r2SCAN gives ZrTaNi<sub>6</sub> in P-6m2 a bulk modulus of 217 GPa.
r²SCAN+rVV10 gives PtSe in P4<sub>2</sub>/mmc a bulk modulus of 123 GPa.
r2SCAN predicts that CaSiO<sub>3</sub> in C2/c has a bulk modulus of 80 GPa. Experiment gives it a bulk modulus of 86 GPa (single crystal, single-crystal X-ray diffraction in a diamond-anvil cell to 9.94 GPa).
r2SCAN predicts that Fe<sub>2</sub>RhPt<sub>4</sub>Cu in P4mm has a bulk modulus of 227 GPa.
r²SCAN+rVV10 predicts that Ru<sub>2</sub>Pt in P6<sub>3</sub>/mmc has a bulk modulus of 316 GPa.
PBEsol gives Sc<sub>5</sub>Ti<sub>3</sub>N<sub>8</sub> in R-3m a bulk modulus of 246 GPa.
r²SCAN+rVV10 gives In6SnBr8 in R-3 a bulk modulus of 14 GPa.
r²SCAN+rVV10 gives Tl2MoO4 in C2 a bulk modulus of 29 GPa.
r²SCAN+rVV10 predicts that Cu<sub>2</sub>HgSiTe<sub>2</sub>Se<sub>2</sub> in C2 has a bulk modulus of 62 GPa.
r2SCAN predicts that Ba<sub>24</sub>Cr<sub>7</sub>O<sub>44</sub>(SO<sub>4</sub>) in Cm has a bulk modulus of 37 GPa.
r2SCAN gives Nb<sub>5</sub>Ga<sub>3</sub>B in P6<sub>3</sub>/mcm a bulk modulus of 185 GPa.
r²SCAN+rVV10 gives InAsSe in Pbam a bulk modulus of 24 GPa.
r2SCAN gives CrCu<sub>47</sub>Sn<sub>16</sub> in Cm a bulk modulus of 123 GPa.
r2SCAN gives LuNiBC in P4/nmm a bulk modulus of 178 GPa.
r2SCAN predicts that Zr<sub>2</sub>B in P-6m2 has a bulk modulus of 128 GPa.
r²SCAN+U gives LiCrMo<sub>2</sub>O<sub>8</sub> in P-1 a bulk modulus of 62 GPa.
r2SCAN gives Zr4NiP in P4/nbm a bulk modulus of 134 GPa.
r2SCAN predicts that CrVO<sub>4</sub>-III has a bulk modulus of 109 GPa. Experimentally, it has a bulk modulus of 63 GPa (orthorhombic CrVO4-type (phase III), 300 K, high-pressure powder XRD).
r2SCAN predicts that CeCr<sub>2</sub>Al<sub>20</sub> in Fd-3m has a bulk modulus of 93 GPa.
r2SCAN predicts that Zr2TiGaC2 in P63/mmc has a bulk modulus of 158 GPa.
r²SCAN+rVV10 gives SiSeS in P2<sub>1</sub>/c a bulk modulus of 17 GPa.
r2SCAN predicts that YRe2 in P63/mmc (no spin) has a bulk modulus of 214 GPa.
r2SCAN gives ScZrPt in Pnma a bulk modulus of 114 GPa.
r2SCAN gives CaCu<sub>3</sub>Mn<sub>3</sub>RuO<sub>12</sub> in R-3 a bulk modulus of 200 GPa.